Simulation summary

CaAuSb in P63mc, +1.6% biaxial strain in the (10-10) plane | PET-OMat-S (machine-learned potential) | mean atomic volume 26 Å3/atom [observed: unstrained CaAuSb (P63/mmc): volume = 23.85 Å³/atom (diffraction)]
orthorhombic TiTa2Ge6 in C222, +0.8% uniaxial strain along [001] | BEEF-vdW | mean atomic volume 16 Å3/atom
MgPd4Au4 in I4/mmm | PET-OMat-S (machine-learned potential) | mean atomic volume 17 Å3/atom
tetragonal Ti6MnCo in I4/mmm, at 1.5 GPa | r²SCAN | mean atomic volume 15 Å3/atom
monoclinic GeH3BCl5NSi in P21/m, at 3 GPa | HSE06+D3 | mean atomic volume 17 Å3/atom
orthorhombic BaVSSe2 in Amm2, spins ferromagnetic | GGA-PBEsol | mean atomic volume 23 Å3/atom
orthorhombic RuNiCu5Al in Pmm2 | optPBE-vdW | mean atomic volume 13 Å3/atom
rhombohedral Pd2AuBi4 in R-3m, at 2 GPa | MACE-MPA-0 (machine-learned potential) | mean atomic volume 25 Å3/atom
tetragonal Ba2Zr2N5 in P4/mmm | SG4 | mean atomic volume 17 Å3/atom
hexagonal Mn4CdGaC2 in P-6m2 | r²SCAN | mean atomic volume 12 Å3/atom
fluorite-type silica in Fm-3m | GGA-PBEsol | mean atomic volume 8 Å3/atom [observed: SiO2 (P3221): volume = 12.55 Å³/atom (diffraction)]
trigonal CsNa4LiBi2 in P3m1 | r²SCAN | mean atomic volume 36 Å3/atom